DFT results

Al$_2$CaTe$_4$ in #125, biaxially strained by -1% in the (001) plane by HSE -> theoretical minimum vertical band gap 2.131 eV
HfHgO$_3$ in #167 by SevenNet-l3i5 (machine-learned potential) -> G$_{VRH}$ 69.88 GPa, E$_{VRH}$ 184.8 GPa, frequency of the highest optical mode at Γ in the computed cell 730.3 cm⁻¹, ν (Hill average) 0.323, polycrystalline longitudinal sound velocity 5.007 km s⁻¹, aggregate shear-wave velocity V$_S$ 2.563 km s⁻¹
InSc$_2$N$_3$ in #139 by r²SCAN -> frequency of the lowest Γ-point optical mode (negative values denote imaginary frequencies) 139.7 cm⁻¹, orientation-averaged phonon thermal conductivity at room temperature 18.30 W/m-K, κ$_{lat}$ ⊥ c at room temperature 20.71 W/m-K, mean phonon thermal conductivity κ$_{ph}$ at room temperature, excluding phonon-isotope scattering 18.32 W/m-K
In$_3$CuCo in #156 by r²SCAN -> lattice constant a 4.428 Å, lattice constant c 5.325 Å, calculated density 8.576 g/cc, average nearest-neighbor distance 2.622 Å, shortest Cu–neighbor distance in the first coordination shell 2.635 Å, longest Cu–X distance (X = first-shell neighbor) 2.944 Å
SrCu3O4 in Cmmm by HSE (remark: doubtful: it includes the strain energy of another functional's geometry) -> formation energy per atom -1.28 eV/atom
LiFeZr2O6 in R3 by PBEsol+DMFT -> maximum dynamically screened moment of a d shell in the paramagnetic state 4.712 μB, largest instantaneous d-shell magnetic moment 4.739 μB
ordered Na$_{0.8}$Li$_{0.2}$I in #166 by r2SCAN+SOC -> theoretical minimum vertical band gap 4.192 eV
PdIrLa$_2$ in #38 by GGA-PBEsol (remark: doubtful: two programs disagree under PBEsol; without LO-TO splitting) -> highest phonon wavenumber at q = 0 (without LO–TO splitting) 137 cm⁻¹
AlScCO in #166 by GGA-PBEsol -> formation energy per atom -1.77 eV/atom
NbAl in Cmcm by GGA-PBEsol -> average volume per atom 16.6 A^3/atom
Al (aluminum) in #223 by PET-OMat-S (machine-learned potential) -> average volume per atom 16.8 A^3/atom; vs observed: Al (Fm-3m): volume 16.41 Å³/atom (diffraction)
ScLu$_2$Li$_3$S$_6$ in #162 by GGA-PBEsol -> hole effective mass (harmonic mean over directions) 0.470 m0, G$_{VRH}$ 34.86 GPa, E$_{VRH}$ 85.66 GPa, elastic constant C$_{11}$ 130.6 GPa, elastic constant C$_{12}$ 36.46 GPa